{"formula": "(112̄0) ordered Cs₀.₅Rb₀.₅CdP surface", "sg": "P3̄m1", "case": "film thickness 4.4 Å", "xc": "DFT-HSE06", "ionization energy [eV]": 2.45}
{"formula": "(100) SrMg₂Ag₄ surface", "sg": "I4/mmm", "case": "film thickness 7.2 Å", "xc": "HISS", "calculated band gap [eV]": 0.00}
{"formula": "Zr₂MnZn", "sg": "P4/mmm", "case": "neutral Zn monovacancy, 32-atom simulation cell", "xc": "DFT-r2SCAN", "mean outward shift of the defect site's first shell of neighbours [Å]": -0.089, "largest shift of a host atom [Å]": 0.090}
{"formula": "MnFe₃Co", "sg": "Cm", "xc": "DFT-PBEsol", "net magnetic moment [μB/atom]": 1.91}
{"formula": "PtAg₃", "sg": "Pm3̄m", "case": "Lu-for-Pt substitution, 1-in-8 replacement", "xc": "DFT-r2SCAN", "density of states within about 0.4 eV of the Fermi level [states/eV per atom]": 0.303}
{"formula": "Sr-åkermanite (Sr2MgSi2O7)", "sg": "P-421m", "case": "Rb substituting for Sr, 1 in 8", "xc": "DFT-PBEsol", "substitution energy [eV]": 5.40}
{"formula": "KZn₄P₃", "sg": "R3̄m", "xc": "sX-LDA", "calculated smallest direct gap [eV]": 1.089}
{"formula": "hafnium(IV) nitride", "sg": "C2/m", "xc": "DFT-r2SCAN", "volume [Å³/atom]": 13.1, "experimental value": "Hf3N4 (I-43d): volume = 10.75 Å³/atom (diffraction)"}
{"formula": "RbPb₂Br₅", "sg": "I4/mcm", "case": "neutral interstitial F, 32 atoms per supercell, pure elements as reference", "xc": "DFT-HSE06", "remark": "doubtful: it includes the strain energy of another functional's geometry", "formation energy [eV]": -0.27}
{"formula": "SrAuBi", "sg": "P-6m2", "case": "(11-20) surface, 11.9 Å film", "xc": "DFT-r2SCAN", "surface energy [J/m2]": 0.60}
{"formula": "(101̄0) Y₃NiCu₂Al₃ surface", "sg": "P6̄2m", "case": "film thickness 18.0 Å", "xc": "DFT-HSE06", "remark": "doubtful: it includes the strain energy of another functional's geometry", "surface energy [J/m2]": 1.43}
{"formula": "Mg₈LaZn₄", "sg": "I4/mmm", "xc": "DFT-PBEsol", "remark": "doubtful", "density of states within about 0.4 eV of the Fermi level [states/eV per atom]": 0.359}
{"formula": "(110) Ti₄RuFe₃ surface", "sg": "P4/mmm", "case": "film thickness 10.4 Å", "xc": "r²SCAN+rVV10", "surface energy [J/m2]": 3.16}
{"formula": "(100) ScAlGe surface", "sg": "C2/m", "case": "film thickness 12.3 Å", "xc": "DFT-PBEsol", "calculated band gap [eV]": 0.00}
{"formula": "La2Ir4AsP3", "sg": "P-4m2", "xc": "vdW-DF3-opt1", "density of states within about 0.4 eV of the Fermi level [states/eV per atom]": 0.488}
{"formula": "ordered In₀.₅Ga₀.₂₅Al₀.₂₅P", "sg": "Pc", "case": "neutral P monovacancy (next to 1 Al, 2 Ga and 1 In), 32-atom simulation cell", "xc": "DFT-r2SCAN", "net spin moment of the cell [μB]": 0.999, "largest spin moment on one atom [μB]": 0.143}
{"formula": "NiCo", "sg": "P2/m", "xc": "DFT-r2SCAN", "density of states within about 0.4 eV of the Fermi level [states/eV per atom]": 0.972, "spin polarisation near the Fermi level [%]": -72.52, "largest spin moment on one atom [μB]": 1.963, "experimental value": "NiCo (alloy, Fm-3m): ordered moment = 1.8 μB (for Co, neutron diffuse scattering)"}
{"formula": "Ti₅Ta₃C₄", "sg": "Cm", "case": "N-for-C substitution (next to 2 Ta and 4 Ti), 1-in-8 replacement", "xc": "MACE-MPA-0 (machine-learned potential)", "substitution energy [eV]": -1.34}
{"formula": "Zn2PN3", "sg": "Cmc21", "case": "Hg substituting for Zn, 25% Hg", "xc": "mBJ", "calculated widest gap near the Fermi level [eV]": 2.323, "calculated gap between filled and empty levels [eV]": 2.323, "experimental value": "undoped Zn2PN3 (Cmc21): band gap = 4.2 eV (powder, N K-edge X-ray emission and absorption spectroscopy)"}
{"formula": "Hf2ZrNi", "sg": "P4/mmm", "case": "Pd substituting for Ni, 1 in 8", "xc": "DFT-r2SCAN", "lattice constant a [Å]": 3.201, "lattice constant c [Å]": 7.500, "mean distance from the doped site to its 8 nearest neighbours [Å]": 2.810, "change in volume per atom [%]": 0.819}
{"formula": "Al₂NP", "sg": "P3m1", "case": "neutral N monovacancy (site 2 of 2), 32-atom simulation cell", "xc": "DFT-HSE06", "calculated gap between filled and empty levels [eV]": 0.000}
{"formula": "(101) Co₃Pt₂Al surface", "sg": "P4/mmm", "case": "film thickness 10.4 Å", "xc": "rev-vdW-DF2", "density of states within about 0.2 eV of the Fermi level [states/eV per atom]": 1.317, "spin polarisation near the Fermi level [%]": -56.26, "largest spin moment on one atom [μB]": 1.951}
{"formula": "Mg₆Rh₂Pt", "sg": "P3̄m1", "case": "Ni-for-Rh substitution, 1-in-8 replacement", "xc": "DFT-r2SCAN", "lattice constant a [Å]": 4.510, "lattice constant c [Å]": 8.505, "mean distance from the doped site to its 14 nearest neighbours [Å]": 2.958, "change in volume per atom [%]": -0.057}
{"formula": "Mg4La5Al", "sg": "P4/mmm", "xc": "DFT-r2SCAN", "calculated band gap [eV]": 0.00}